PBEsol gives Al2GaP3 (#21) (ε_biax = -2% in the (010) plane) an average volume per atom of 19.9 Å^3/atom.
PBE predicts that cubic perovskite ZrCaO3 has an average volume per atom of 14.1 Å^3/atom. Experiment gives ZrCaO3 (Pm-3m) a volume of 12.99 Å³/atom (diffraction).
PBE gives Sb (#191) (P = 1 GPa) an average volume per atom of 28.7 Å^3/atom. When Sb (R-3m) at ambient pressure is measured, the volume is 30.21 Å³/atom (299 K, diffraction).
PBEsol predicts that Pt2YSi2 (#139) has an average volume per atom of 16.8 Å^3/atom.
MACE-MPA-0 (machine-learned potential) predicts that Bi2SrO6 (#162) has an average volume per atom of 16.8 Å^3/atom. When it is measured, the volume is 15.77 Å³/atom (diffraction).
PBEsol+D3(BJ) predicts that rock-salt CsBr (#225) (ε_biax = -4.5% in the (001) plane) has an average volume per atom of 40.1 Å^3/atom.
r²SCAN gives Ta2O5 (Pmm2) (-3% biaxial strain in the (001) plane) an average volume per atom of 12.0 Å^3/atom. Measurements on unstrained Ta2O5 (Pmmm) find a volume of 12.73 Å³/atom (diffraction).
vdW-DF2 predicts that zinc-blende GaSb (F-43m) (+3% biaxial strain in the (001) plane) has an average volume per atom of 35.0 Å^3/atom.
r2SCAN+rVV10 gives cubic GeSe an average volume per atom of 21.9 Å^3/atom. Measurements on GeSe (Pnma) find a volume of 22.91 Å³/atom (diffraction).
PBE gives ordered Mo0.5W0.5O3 (#99) an average volume per atom of 14.4 Å^3/atom.
PBEsol gives NiSn8Sb (C222) an average volume per atom of 25.4 Å^3/atom.
MACE-MPA-0 (machine-learned potential) predicts that bcc Cu has an average volume per atom of 12.1 Å^3/atom. When Cu (Fm-3m) is measured, the volume is 11.81 Å³/atom (diffraction).